In5P4As [R3m] by PET-MAD-S 1.6 (machine-learned potential) => bulk modulus 63 GPa
ScF3 [Pm-3m] by PBE (remark: without LO-TO splitting) => highest zone-center phonon frequency 432 cm⁻¹ [experiment: highest zone-centre phonon 520 cm⁻¹ (powder, infrared absorption band)]